Computed values

- monoclinic vanadium boride VB₃ (space group C2/m, No. 12), (001) surface: r²SCAN work function 6.46 eV
- rhombohedral calcium terbium gold arsenide Ca₂TbAu₂As₂ (space group R-3m, No. 166), (0001) surface: r²SCAN work function 5.31 eV
- orthorhombic scandium titanium nitride ScTi₄N₆ (space group Cmcm, No. 63), (132) surface: r²SCAN work function 2.65 eV
- Ru2PtSn6 (space group P-3m1), (10-10) surface: r²SCAN work function 4.42 eV
- monoclinic Fe₃Al₄ intermetallic (space group C2/m, No. 12), (11-2) surface: r²SCAN work function 4.20 eV
- BiTe (space group P-3m1), (0001) surface: PBEsol work function 4.61 eV
- trigonal CsPt₃In₅Ga intermetallic (space group P-3m1, No. 164), (0001) surface: r2SCAN+rVV10 work function 2.36 eV
- monoclinic titanium vanadium carbide TiV₂C₃ (space group C2/m, No. 12), (131) surface: r²SCAN work function 4.03 eV
- monoclinic BaRhPdBi₂ intermetallic (space group P2₁/m, No. 11), (103) surface: r2SCAN+rVV10 work function 3.67 eV
- C40 vanadium disilicide (space group P6₂22, No. 180), (0001) surface: r²SCAN work function 4.05 eV; vs experimental value: VSi2 (P6422): work function = 4.63 eV (photoemission in ultrahigh vacuum)
- niobium germanium carbide MAX phase (space group P6₃/mmc, No. 194), (10-10) surface: r²SCAN work function 4.05 eV
- orthorhombic manganese nickel germanide Mn₃NiGe₃ (space group Pnma, No. 62), (001) surface: r²SCAN work function 4.55 eV
- cubic tantalum beryllium silicide Ta₃Be₂Si (space group Fd-3m, No. 227), (100) surface: r²SCAN work function 4.52 eV
- tetragonal Sc₂ZrWOs₄ intermetallic (space group P4/mmm, No. 123), (113) surface: r²SCAN work function 4.00 eV
- Ni3Ga2Al (space group P6/mmm), (10-13) surface, no spin: r²SCAN work function 4.58 eV
- Zr2CO (space group R-3m), (10-17) surface: r²SCAN work function 3.00 eV
- orthorhombic HfTa₂Ir₂CuInSn₂ (space group Imm2, No. 44), (010) surface: r²SCAN work function 4.07 eV
- trigonal TiNbTc intermetallic (space group P3m1, No. 156), (11-20) surface: r²SCAN work function 4.32 eV
- monoclinic iron ruthenium iridium germanide FeRuIrGe (space group P2₁/m, No. 11), (210) surface: r²SCAN work function 4.92 eV
- orthorhombic rhenium boride Re₃B₄ (space group Cmcm, No. 63), (111) surface: r²SCAN work function 5.07 eV
- Ca5Ag2Sb (space group I4/mcm), (001) surface: r2SCAN+rVV10 work function 3.52 eV
- orthorhombic iron iridium silicide FeIrSi (space group Pnma, No. 62), (100) surface: r²SCAN work function 4.29 eV
- monoclinic PtIn intermetallic (space group C2/m, No. 12), (31-1) surface: r²SCAN work function 4.47 eV
- tetragonal TiV₄MnRu₂ intermetallic (space group P4/mmm, No. 123), (103) surface: r²SCAN work function 4.27 eV